Computed values

When HgMg2S4Zn (No. 121) is calculated with r²SCAN, the electron effective mass is 0.22 m_e. We ran r²SCAN on AsSeO (I4/mmm) and found that its density is 5.679 g/cm³, its mean distance to the nearest neighbour is 2.208 Å, its lattice constant a is 3.665 Å, its lattice constant c is 14.79 Å and its mean distance from the As site to its 4 nearest neighbours is 2.149 Å. When AlMo6Si (No. 123) is calculated with PET-OMat-S (machine-learned potential), the formation energy is 0.02 eV/atom. When LiO6Ra2Re (No. 225) is calculated with PBEsol, the bulk modulus is 91 GPa. When KLa2NbO6 (No. 146) is calculated with WC (remark: doubtful), the hole mass (harmonic mean over directions) is 2.916 m_e. We ran AM05 on FeO7P3 (No. 20) (remark: not the ground state; doubtful) and found that its formation energy is -1.14 eV/atom. When LiPd2Zn (No. 225) is calculated with optB88-vdW, the formation energy is -0.59 eV/atom. We ran LDA on rock-salt InP (remark: without LO-TO splitting) and found that its highest zone-center phonon is 177 cm-1. Experiment gives InP (zincblende, F-43m) a highest zone-centre phonon of 308.2 cm⁻¹ (4.2 K, quoted from earlier work). When B2Nb4SeTi (No. 187) is calculated with MS-PBEl (remark: doubtful: it includes the strain energy of another functional's geometry), the formation energy is -0.42 eV/atom. We ran r2SCANh on Al2In2STe3 (No. 156) (+2% (0001) biaxial strain) and found that its calculated band gap is 1.10 eV. When Pb7Se3Te4 (No. 166) (uniaxial ε_[0001] = +1.6%, ε⊥ = 0) is calculated with GFN1-xTB (tight binding), the energy relative to the unstrained cell is 2.664 meV/atom and the uniaxial stress, positive in tension is 1.873 GPa. When Sr2FeNbO6 (C2/m) is calculated with PBEsol+DMFT (remark: not the ground state), the largest lasting moment of a d shell in the paramagnet is 4.675 μB and the largest instantaneous moment of a d shell is 4.706 μB. When chalcopyrite AgGaSe2 (No. 122) (at a pressure of 2 GPa) is calculated with r²SCAN, the calculated smallest direct gap is 0.899 eV. Experiment gives AgGaSe2 (I-42d) at ambient pressure a band gap of 1.83 eV (direct). We ran PBEsol on MoWCoNi2Si4 (C2) (C2 order with 0% unlike pairs) and found that its volume is 13.8 Å³/atom. We ran r²SCAN on Ti3CoPd2Ge3 (Amm2) and found that its longest distance from Ti to its first shell of neighbours is 3.412 Å. We ran HSE06 on orthorhombic CsPbBr3 (Pnma) (-1.6% uniaxial strain along [010]) and found that its calculated smallest direct gap is 3.899 eV and its median energy of the optical transitions is 6.951 eV.